Computed values

Crystal  Space group  System  Method  Remark  Result  expt.
Hf2RuPdP2  Ama2  -  DFT (LDA)  doubtful: it includes the strain energy of another functional's geometry  ΔEf -0.83 eV atom⁻¹  -
InGeTe3  R-3  -  HSE06+D3  -  lattice parameter a 7.121 angstrom; c 21.92 angstrom; ρ 5.900 g/cm^3; mean nearest-neighbor separation 2.624 angstrom; shortest Te nearest-neighbour distance 2.572 angstrom; distance from tellurium to the furthest atom in its first coordination sphere 2.572 angstrom  a = 7.086, c = 21.206 Å (single crystal, 293 K, single-crystal X-ray diffraction)
MnCo7  I4/mmm  -  PET-OMat-S (machine-learned potential)  -  elastic modulus C44 119.9 GPa; Poisson's ratio (Hill) 0.367; polycrystalline longitudinal sound velocity 5.209 km/s; transverse sound velocity vt of the polycrystalline aggregate 2.386 km/s; elastic Debye temperature θD 357.5 K  -
Ba2LaSbO6  Fm-3m  -  DFT-PBEsol  -  ΔEf -2.73 eV atom⁻¹  -
NiCo6Pt  P-6m2  -  r²SCAN+rVV10  -  ΔEf -0.07 eV atom⁻¹  -
triclinic NbS3  -  under biaxial strain of -1.6% in the (001) plane  GFN1-xTB (tight binding)  -  calculated minimum direct band gap 0.622 eV  unstrained NbS3 (type II, P21/m): band gap = 0.38 eV (Peierls gap 2Δ of the charge-density-wave state)
MgY2Te4  R-3m  -  optB88-vdW  -  mean atomic volume 32.4 Å^3/atom  -
MnIr3Al2  P-3m1  at p = 20 GPa  DFT (r2SCAN)  -  magnetic moment per atom 0.69 μB/atom  -